When FeGe3K2Se8 in P21 is calculated with MS2, the volume is 29.4 Å³ per atom. Measurements on FeGe3K2Se8 (P21) find a volume of 28.22 Å³/atom (153 K, diffraction).
We ran revTPSS on B2H4O4 in P21/c (remark: it relaxed far from the starting structure) and found that its volume is 13.4 Å³ per atom. As measured, it has a volume of 8.98 Å³/atom (273 K, diffraction).
When wurtzite BeO is calculated with rev-vdW-DF2, the volume is 7.0 Å³ per atom. When BeO (P63mc) is measured, the volume is 6.90 Å³/atom (diffraction).
We ran r2SCANh on chalcopyrite As2GeZn in I-42d and found that its volume is 22.4 Å³ per atom. Experiment gives As2GeZn (I-42d) a volume of 22.40 Å³/atom (diffraction).
When vaesite (NiS2) is calculated with rev-vdW-DF2, the volume is 14.7 Å³ per atom. In experiments on NiS2 (Pa-3), the volume is 15.33 Å³/atom (diffraction).
When iseite (Mn2Mo3O8) is calculated with PBE, the volume is 11.6 Å³ per atom. When Mn2Mo3O8 (P63mc) is measured, the volume is 11.50 Å³/atom (diffraction).
We ran LAK on B2 GaNi and found that its volume is 12.5 Å³ per atom. In the lab, it shows a volume of 12.09 Å³/atom (diffraction).
We ran OFR2 on B20 MnSi in P213 and found that its volume is 11.2 Å³ per atom. Measurements on it find a volume of 11.82 Å³/atom (diffraction).
We ran MACE-MPA-0 (a learned potential that was trained on PBE), at its own relaxed structure and not DFT's on RhSi in P21/c and found that its volume is 13.4 Å³ per atom. Measurements on RhSi (P21/c) find a volume of 13.04 Å³/atom (diffraction).
We ran rev-vdW-DF2 on L21 AlNbNi2 and found that its volume is 13.3 Å³ per atom.
When BaB6 in Pm-3m is calculated with r2SCANh, the volume is 11.1 Å³ per atom. Experiment gives it a volume of 11.11 Å³/atom (diffraction).
We ran vdW-DF2 on monoclinic O2W in P21/c and found that its volume is 11.9 Å³ per atom. In experiments on O2W (P21/c), the volume is 11.09 Å³/atom (diffraction).